monoclinic Ti2Zr4B3C (space group C2) / DFT (PBEsol) (remark: without LO-TO splitting) / highest-frequency Γ mode without LO–TO splitting: 598 1/cm
wurtzite ZnO (space group P63mc) / r2SCAN meta-GGA (remark: without LO-TO splitting) / highest-frequency Γ mode without LO–TO splitting: 544 1/cm; vs measured: highest zone-centre phonon = 551.7 cm⁻¹ (single crystal, 10 K, inelastic neutron scattering)
hexagonal ordered W0.2Mo0.8C (space group P-6m2) / DFT (PBEsol) (remark: without LO-TO splitting) / highest-frequency Γ mode without LO–TO splitting: 732 1/cm
tetragonal MgAg2SnTe4 (space group I-4), +2.4% uniaxial strain along [100], other dimensions held / DFT (PBEsol) (remark: without LO-TO splitting) / highest-frequency Γ mode without LO–TO splitting: 238 1/cm
rhombohedral silver aluminum telluride (space group R-3m) / r2SCAN meta-GGA (remark: without LO-TO splitting) / highest-frequency Γ mode without LO–TO splitting: 307 1/cm
tetragonal Zr2SiAsTe2 (space group P-4m2), +2.25% biaxial strain in the (001) plane, other dimensions held / HSE06+D3(BJ) (remark: without LO-TO splitting) / highest-frequency Γ mode without LO–TO splitting: 351 1/cm
monoclinic K2HfCl2I4 (space group C2/m), -2.4% uniaxial strain along [001] / r2SCAN meta-GGA (remark: without LO-TO splitting) / highest-frequency Γ mode without LO–TO splitting: 292 1/cm
trigonal CdPbSSe (space group P3m1), on the lattice of CdHgSSe / r2SCAN meta-GGA (remark: without LO-TO splitting) / highest-frequency Γ mode without LO–TO splitting: 320 1/cm
rhombohedral GeAs2Te4 (space group R-3m), -1.2% biaxial strain in the (0001) plane / DFT-LDA (remark: without LO-TO splitting) / highest-frequency Γ mode without LO–TO splitting: 204 1/cm
orthorhombic TiPd martensite, +2.25% shear strain between [001] and [100] / r2SCAN meta-GGA (remark: without LO-TO splitting) / highest-frequency Γ mode without LO–TO splitting: 246 1/cm
trigonal ZnVF6 (space group P312) / r2SCAN meta-GGA (remark: doubtful: the run may have ended in a false, metastable or unconverged electronic or spin state; without LO-TO splitting) / highest-frequency Γ mode without LO–TO splitting: 634 1/cm
monoclinic Zn2PbSiN4 (space group Pm) / DFT (PBEsol) (remark: without LO-TO splitting) / highest-frequency Γ mode without LO–TO splitting: 864 1/cm
monoclinic Cs2LaBiS4 (space group P2/m) / PET-OMat-S (machine-learned potential) (remark: without LO-TO splitting) / highest-frequency Γ mode without LO–TO splitting: 246 1/cm
orthorhombic Na2ZnSiS2Se2 (space group Fmm2), +2.4% biaxial strain in the (010) plane / DFT (PBEsol) (remark: without LO-TO splitting) / highest-frequency Γ mode without LO–TO splitting: 470 1/cm
Ba2MgCu (space group R3m) / MACE-MPA-0 (machine-learned potential) (remark: without LO-TO splitting) / highest-frequency Γ mode without LO–TO splitting: 196 1/cm
BaAu2SnSe4 (space group I222) / r2SCAN meta-GGA (remark: without LO-TO splitting) / highest-frequency Γ mode without LO–TO splitting: 231 1/cm
ZrNb3C3 (space group R3m), at 3 GPa / DFT (PBEsol) (remark: without LO-TO splitting) / highest-frequency Γ mode without LO–TO splitting: 678 1/cm
monoclinic Ba2Bi2O2S3 (space group C2/m), -0.75% biaxial strain in the (100) plane / r2SCAN meta-GGA (remark: without LO-TO splitting) / highest-frequency Γ mode without LO–TO splitting: 570 1/cm
tetragonal VRuPt2 (space group P4/mmm) / PET-OMat-S (machine-learned potential) (remark: without LO-TO splitting) / highest-frequency Γ mode without LO–TO splitting: 215 1/cm
rhombohedral PdPt2Bi2 (space group R-3m), +1% biaxial strain in the (0001) plane / SevenNet-0 (machine-learned potential) (remark: without LO-TO splitting) / highest-frequency Γ mode without LO–TO splitting: 135 1/cm
hexagonal ScCo3B2 (space group P6/mmm), +3% uniaxial strain along [11-20], other dimensions held / r2SCAN meta-GGA (remark: without LO-TO splitting) / highest-frequency Γ mode without LO–TO splitting: 643 1/cm
tetragonal NbPtCu2 (space group P4/mmm) / DFT (PBEsol) (remark: without LO-TO splitting) / highest-frequency Γ mode without LO–TO splitting: 214 1/cm
tetragonal BaMnSi (space group P4/nmm) / r2SCAN+D3(BJ) (remark: without LO-TO splitting) / highest-frequency Γ mode without LO–TO splitting: 306 1/cm
tetragonal TiTaCu (space group P4/nmm), at 9 GPa / DFT (PBEsol) (remark: without LO-TO splitting) / highest-frequency Γ mode without LO–TO splitting: 281 1/cm
tetragonal CeSnO4 (space group P4/mmm), -4.5% biaxial strain in the (001) plane / rev-vdW-DF2 (remark: without LO-TO splitting) / highest-frequency Γ mode without LO–TO splitting: 592 1/cm
tetragonal MgZrN2 (space group I4_1/amd) / DFT (PBEsol) (remark: without LO-TO splitting) / highest-frequency Γ mode without LO–TO splitting: 543 1/cm
Al5P3BiSb (space group R3m) / PET-OMat-S (machine-learned potential) (remark: without LO-TO splitting) / highest-frequency Γ mode without LO–TO splitting: 426 1/cm
MoRu3Co2 (space group P-6m2) / r2SCAN meta-GGA (remark: without LO-TO splitting) / highest-frequency Γ mode without LO–TO splitting: 258 1/cm
diamond-cubic germanium (space group Fd-3m) / r2SCAN meta-GGA (remark: without LO-TO splitting) / highest-frequency Γ mode without LO–TO splitting: 296 1/cm; vs measured: highest zone-centre phonon = 300.7 cm⁻¹ (diamond, single crystal, 298 K, Raman scattering)
rhombohedral Ti3Mo3SnGe (space group R3) / PET-MAD-S 1.6 (machine-learned potential) (remark: without LO-TO splitting) / highest-frequency Γ mode without LO–TO splitting: 268 1/cm
trigonal CsSrBiBr6 (space group P312), +1.6% biaxial strain in the (11-20) plane / DFT (PBEsol) (remark: without LO-TO splitting) / highest-frequency Γ mode without LO–TO splitting: 160 1/cm
Zr2SnSe6 (space group P-3m1) / r2SCAN+D3(BJ) (remark: without LO-TO splitting) / highest-frequency Γ mode without LO–TO splitting: 264 1/cm